Compound  Symmetry  Case  Functional  Remark  Result  lab value
Pb2CdSnTe4  R3m  -  HSE06  -  computed lowest direct band-gap energy E_dir 0.875 eV  -
ZrVO4  Pc  -  MACE-MPA-0 (machine-learned potential)  -  V/N 11.3 Å³/atom  -
MoPt2-type VPt2  -  biaxially strained by -1% in the (001) plane  mBEEF  -  V/N 13.8 Å³/atom  unstrained VPt2 (Immm): volume 14.39 Å³/atom (diffraction)
In4NAs2Bi  R3m  on the lattice of In4NAs2Sb  PET-OMAD-S (machine-learned potential)  -  min. optical phonon freq. at Γ (imag. as negative) 15.84 1/cm  -
AgCu2SbTe4  I-42m  P = 6 GPa  HSE06  -  V/N 26.9 Å³/atom  -
Cs2KRbAu2P2  Pm  -  DSH  -  computed E_gap 1.92 eV  -
CsBrCl2  R-3m  -  GW (G0W0@r2SCAN)  -  computed E_gap 5.30 eV  -
Ti2SiGe3  C2  -  MACE-MPA-0 (machine-learned potential)  -  V/N 15.5 Å³/atom  -
Ta3Ga2B2  Immm  -  PBEsol  -  formation enthalpy -0.26 eV/atom  -
TaCrN  P4/nmm  on the lattice of ZrCrN  SCAN  -  D(E) averaged from about 0.2 eV below to about 0.2 eV above E_F 0.404 states/eV per atom  -
GaAl2As2Sb  I-4m2  +0.75% uniaxial strain along [100]  HSE06  -  computed E_gap 1.64 eV  -
Rb2MgGeTe4  I-42m  biaxially strained by +0.8% in the (100) plane  PBEsol  -  E(ε) − E(0) 0.558 meV atom⁻¹; mean in-plane stress (negative in compression) 0.326 GPa  -
CdLa2  Cmcm  -  HSE06  -  computed E_gap 0.00 eV  -
InCdBiBr5Cl  P1  -  HSE06  -  V/N 36.7 Å³/atom  -
SrZnO2  P3_121  -  BEEF-vdW  -  K_0 88 GPa  -
BaMgAg2Au  Imm2  -  optB88-vdW  -  formation enthalpy -0.45 eV/atom  -
BaPdPt2O6  Cmmm  cell parameters taken from SrPdPt2O6  HSE06  doubtful  computed E_gap 1.03 eV  -
Y3Au3Ag3Al2Ga  Imm2  under uniaxial strain of +1.2% in the [001] direction  r2SCAN  -  V/N 19.6 Å³/atom  -
Ge2P2Te5  P-3m1  -  sX-LDA  -  computed E_gap 0.35 eV  -
TaAg2Ga3  P4mm  -  HSE06  without LO-TO splitting  highest Γ-point phonon frequency 201 1/cm  -
CrHfAs2  P-3m1  biaxially strained by +1% in the (0001) plane  HSE06  -  D(E) averaged from about 0.4 eV below to about 0.4 eV above E_F 0.346 states/eV per atom; maximum atom-resolved spin moment 3.414 Bohr magnetons; E(ε) − E(0) 2.190 meV atom⁻¹; mean in-plane stress (negative in compression) 1.857 GPa  -
MgZrAuZn  F-43m  -  PET-OMat-S (machine-learned potential)  -  V/N 18.4 Å³/atom  -
CdHg4S2Se3  R3m  -  PET-OMAD-S (machine-learned potential)  without LO-TO splitting  highest Γ-point phonon frequency 257 1/cm  -
Li3Sc3Ag3AlGa2  Imm2  -  HSE06  -  formation energy referenced to the F-43m phases of LiScAgAl and LiScAgGa 0.156 meV atom⁻¹  -